First-principles data

Formula; Symmetry; Case; Method; Remark; Calculated band-gap energy [eV]; measured
baddeleyite-type titanium dioxide; P21/c; [100], [010] shear strain component = +4.5%; HSE06; -; 3.84; unstrained TiO2 (anatase, I41/amd): band gap = 3.3 eV (powder, UV-vis diffuse reflectance)
Co3Al2Ge2; Immm; +1% equibiaxial strain in (100), other strain components zero; LAK; -; 0.00; -
In2Ga2AlN5; R3m; -; r2SCAN; -; 0.86; -
TaNbAu2; P4/mmm; at the lattice parameters of TaNbPd2; HSE12s; -; 0.00; -
TaNbAl6; P4/mmm; at the lattice parameters of TaNbW6; HSE06; -; 0.00; -
HfGaAl; Imma; -; HSE06; -; 0.00; -
calcium silicon nitride; I-42d; -; HSE06; -; 5.40; CaSiN2 (orthorhombic, Pbca): optical gap = 4.16 eV (powder, diffuse reflection spectrum)
LuInW2O8; P-3m1; -; HSE06; -; 5.27; -
InGa3As2Sb2; R3m; -3% equibiaxial strain in (11-20); BEEF-vdW; -; 0.00; -
dipotassium ditelluride; Pbam; -; LDA; -; 0.63; -
CaCd2Sb2; P-3m1; at p = 6 GPa; HSE06; -; 0.82; -
hcp aluminum; -; +1.6% uniaxial strain parallel to [0001]; HISS; -; 0.00; unstrained Al (phase not stated): band gap = 0 eV (a metal, no gap)
mercuric bromide; P3m1; at the lattice parameters of CdBr2; rev-vdW-DF2; -; 1.47; unstrained HgBr2 (Cmc21): optical gap = 3.6 eV (from a Tauc plot, at an unstated temperature, by diffuse reflectance)
Sc2GaAl2N5; R-3m; -; r²SCAN0; -; 2.71; -
stannite Cu2CdSnSe4; I-42m; -3.6% biaxial strain in the (100) plane; r2SCAN; -; 0.00; unstrained Cu2CdSnSe4 (stannite, I-42m): band gap = 0.94 eV (300 K, direct, average or recommended value)
KZrF5; Immm; -1.5% biaxial strain in the (001) plane, other dimensions held; DD-r²SCANH; -; 12.78; -
HfPt2O6; P-31m; -; B3LYP; -; 3.51; -
RbK2H2F; I4/mmm; +1.5% equibiaxial strain in (001); M08-SO; -; 6.62; -
AgTaCl6; R-3; at p = 1.5 GPa; HISS; -; 3.73; -
tin dioxide; Fddd; -; RS-DDH; -; 3.97; SnO2 (phase not stated): band gap = 3.6 eV (bulk, approximate)
Cu2MnSiS3Te; Cm; -; LDA; "not the ground state; doubtful: the gap is so narrow that the bands may be crossed or inverted"; 0.11; -
CdVO3; Cmcm; -; evGW0@r²SCAN; -; 1.90; -
Rb2PdF5; P4/mmm; at p = 7.5 GPa; HSE06; -; 0.00; -
cesium silver indium chloride double perovskite; -; -; r2SCAN; -; 1.60; -
In2Ga3N5; I-4m2; -; HSE06; -; 1.57; In2Ga3N5 (alloy, P63mc): band gap = 2.05 eV (film, optical transmission)
MnAlF5; Immm; +1.6% equibiaxial strain in (100); PBEsol+DMFT; -; 6.78; -
tungsten dinitride; Fd-3m; -; HSE06; -; 1.35; -
KBe4As3; P4/mmm; -; PBEsol+SOC; -; 0.24; -
Mg4Cu3AgSb4; P-43m; -; r2SCAN; -; 0.00; -
Ti3Pt3PbSi2; Imm2; -; sX-LDA; -; 0.90; -
PdSi2; Fm-3m; -; LAK; -; 0.00; -
Al3NPAs; Imm2; -; HSE06; -; 1.21; -